At the PET-MAD-S 1.6 (machine-learned potential) level, NbZr2O6 (space group Immm) shows an atomic volume of 10.7 Å³ per atom.

According to PET-MAD-S 1.6 (machine-learned potential), Mg4GeSiO8 (space group #156) (under uniaxial strain of +1.6% in the [0001] direction) has a strain energy of 2.634 meV per atom and a tension-positive uniaxial stress of 4.950 GPa.

At the GGA-PBEsol level, AlGaSb2 (space group #160) (strained +1.12% in shear between [1-100] and [11-20]) (remark: without LO-TO splitting) shows a maximum zone-center phonon frequency (no LO-TO splitting) of 316 cm^-1.

According to PBE+U, CrLaO3 (space group #167) has a magnetic moment of 0.00 Bohr magnetons per atom.

At the PET-OMAD-S (machine-learned potential) level, Na2SiMoO6 (space group #148) shows a min. optical phonon freq. at Γ (imag. as negative) of 87.26 cm^-1.

At the GGA-PBE level, AlB3N4 (space group R3m) shows an atomic volume of 7.1 Å³ per atom.

At the GGA-PBEsol level, KN3 (space group #123) shows a min. optical phonon freq. at Γ (imag. as negative) of 86.03 cm^-1, an ε∞ (isotropic average) of 2.481, a polarization-averaged long-wavelength refractive index of 1.575 and a birefringence Δn (ne − no) of 0.423. As measured, KN3 (I4/mcm) has an electronic permittivity of 2.3 and a size of the birefringence of 0.14 (at 589 nm, approximate value).

According to GGA-PBE, YAgTi2O6 (space group I-42m) has an atomic volume of 11.5 Å³ per atom.

At the SevenNet-l3i5+D3(BJ) (machine-learned potential) level, KNbCl6 (space group F-43m) (+2.4% biaxial strain in the (001) plane, other dimensions held) shows a min. optical phonon freq. at Γ (imag. as negative) of -26.62 cm^-1.

According to PBE+U, Ta2Cr2Mn2O9 (space group #15) has a maximum spin magnetic moment on a single atom of 4.620 Bohr magnetons.

At the PBE+U level, Nb6MnTl2O18 (space group #164) shows a magnetic moment of 0.11 Bohr magnetons per atom.

At the PBE+D3(BJ) level, MoTaSe4 (space group #187) (biaxially strained by -0.75% in the (0001) plane) shows an atomic volume of 20.3 Å³ per atom.

According to r²SCAN, a 2D form of SnSe2 has a calculated E_gap of 1.09 eV.

At the PBE+U level, TlZnGd (space group #194) (biaxially strained by -0.8% in the (0001) plane) (remark: doubtful) shows an electronic DOS in a window of about ±0.2 eV centered on the Fermi energy of 0.466 states/eV per atom and a spin polarisation of the electronic states near the Fermi level of -13.72 %.

At the r²SCAN level, MoNb4N5 (space group #166) (external pressure of 5 GPa) (remark: doubtful) shows an electronic DOS in a window of about ±0.2 eV centered on the Fermi energy of 0.481 states/eV per atom.

At the GGA-PBE level, a 2D form of In2SnTe4 (remark: without LO-TO splitting) shows a maximum zone-center phonon frequency (no LO-TO splitting) of 150 cm^-1.

According to GGA-PBE, Pb4CoRu3Cr4 (space group #44) has a maximum spin magnetic moment on a single atom of 2.420 Bohr magnetons.

According to PBE0@PBE, a 2D form of Sn3ZrS8 (+0.75% in-plane uniaxial strain perpendicular to the shortest lattice vector) has a calculated minimum direct band gap of 2.809 eV.

At the PET-OMat-S (machine-learned potential) level, Al3Cu2Co (space group #123) (remark: without LO-TO splitting) shows a maximum zone-center phonon frequency (no LO-TO splitting) of 368 cm^-1.

According to PET-MAD-S 1.6 (machine-learned potential), InSc2N3 (space group #164) (biaxially strained by +2.4% in the (0001) plane, cell otherwise fixed) (remark: without LO-TO splitting) has a maximum zone-center phonon frequency (no LO-TO splitting) of 609 cm^-1.

At the GGA-PBEsol level, zinc-blende GaSb (space group F-43m) (remark: without LO-TO splitting) shows a maximum zone-center phonon frequency (no LO-TO splitting) of 219 cm^-1. When it is measured, the highest zone-centre phonon is 225.6 cm⁻¹ (zinc blende, Raman scattering).

At the GGA-PBEsol level, scheelite ZrGeO4 (biaxially strained by +1.2% in the (110) plane) shows a unit cell dimension c of 10.67 Å, a calculated density of 5.979 g/cm3, a mean nearest-neighbour (NN) spacing of 1.841 Å, a shortest O–X distance (X in the first shell) of 1.782 Å, a maximum first-shell O–neighbour separation r_max of 1.789 Å and a lattice strain perpendicular to the (110) planes of -1.037 %. In experiments on unstrained ZrGeO4 (I41/a), a = 4.866, c = 10.55 Å.

At the LDA level, Pb5Se2Te3 (space group #12) (biaxially strained by +1% in the (001) plane) shows a strain energy of 2.028 meV per atom and a direction-averaged in-plane stress σip (positive for tension) of 1.061 GPa.

At the GFN1-xTB (tight binding) level, Ga3PAs2 (space group #8) (under uniaxial strain of -1% in the [010] direction) shows an atomic volume of 23.4 Å³ per atom.

At the PET-OMAD-S (machine-learned potential) level, Mo2Ba3O7 (space group #139) (biaxially strained by -1% in the (110) plane) shows an atomic volume of 14.1 Å³ per atom.

According to LDA, InSc2YN4 (space group #119) has a Debye temperature from elastic constants of 674.5 K.

According to rSCAN, Nb4WC2N3 (space group P-6m2) has an atomic volume of 11.0 Å³ per atom.

At the GGA-PBE level, SnCsIBr2 (space group #123) (under uniaxial strain of +2% in the [110] direction) shows an atomic volume of 44.3 Å³ per atom.

According to r²SCAN, hexagonal VSi2 (under uniaxial strain of -0.8% in the [11-20] direction) has an electronic DOS in a window of about ±0.2 eV centered on the Fermi energy of 0.546 states/eV per atom, a strain energy of 1.038 meV per atom and a tension-positive uniaxial stress of -3.155 GPa.

At the SCAN level, HfSn3O8 (space group I-42m) (remark: doubtful: it includes the strain energy of another functional's geometry) shows an E_f of -2.30 eV atom⁻¹.

According to GGA-PBE, a sheet of WSe2 (-1% biaxial strain in its plane) has an ionisation energy of 5.04 eV.

At the PBE0@PBE level, a 2D form of InSe (+2.4% in-plane uniaxial strain perpendicular to the shortest lattice vector, other dimensions fixed) shows an ionisation energy of 6.70 eV.